When SiGe5P8 (Pm) is calculated with GGA-PBE, the volumetric mass density is 3.257 g/cm3, the average nearest-neighbor distance ⟨d_NN⟩ is 2.329 Å, the lattice parameter along the a axis is 9.881 Å, the cell parameter along the b axis is 3.801 Å, the unit-cell parameter c is 9.948 Å and the lattice angle β of the conventional cell is 119.3 degrees.

When Sn2HfPb3O9 (No. 123) is calculated with GGA-PBE, the E_f is -1.76 eV atom⁻¹.

When a nanosheet of CdSeMoO6 (biaxial strain ε_∥ = -1.5%) is calculated with HSE06@PBE, the computed E_gap is 5.06 eV.

We ran GGA-PBEsol on MgNaAs (No. 129) (-1.5% isotropic strain within the (001) plane) (remark: doubtful) and found that its mean clamped-ion dielectric constant is 8.220.

We ran GGA-PBE on barium orthoplumbate (Ba2PbO4) (No. 55) and found that its computed E_gap is 1.12 eV. Measurements on Ba2PbO4 (I4/mmm) find an optical gap of 1.45 eV (from a Tauc plot, at an unstated temperature, by diffuse reflectance, on a powder).

When SnHfAl2Cu2O8 (No. 44) is calculated with r2SCAN meta-GGA, the volumetric mass density is 6.517 g/cm3, the average nearest-neighbor distance ⟨d_NN⟩ is 1.956 Å, the lattice parameter along the a axis is 5.850 Å, the cell parameter along the b axis is 5.880 Å and the mean Al-site bond distance (CN = 6) is 1.943 Å.

When NbSiC2 (No. 156) ([1-100] axis strained uniaxially by +0.75%) is calculated with CHGNet 0.3.0 (machine-learned potential), the strain energy is -0.015 meV atom⁻¹ and the uniaxial stress (tension positive) is 1.027 GPa.

When GeSi2 (No. 156) is calculated with GFN1-xTB (tight binding), the average volume per atom is 22.7 Å3/atom.

We ran GGA-PBEsol on wurtzite InN (P63mc) (-2.25% biaxial strain in the (11-20) plane) and found that its lowest ω_opt(Γ) (< 0 if imaginary) is 80.89 1/cm.

We ran GGA-PBEsol on Ni3Ru3Fe2 (No. 47) ([010] axis strained uniaxially by -2.4%) and found that its electronic density of states near the Fermi level (within about 0.2 eV) is 1.086 states/eV per atom, its spin polarization around the Fermi energy is 1.58 %, its largest atomic spin magnetic moment is 2.354 Bohr magnetons, its strain energy is 4.880 meV atom⁻¹ and its uniaxial stress (tension positive) is -5.531 GPa.

We ran HSEsol on CoMnV2As2 (No. 160) (-1.5% isotropic strain within the (11-20) plane) and found that its computed min. direct gap is 1.071 eV.

We ran GGA-PBEsol on RuHfN2 (No. 156) and found that its mean carrier speed at the Fermi energy is 2.683 10⁵ m/s.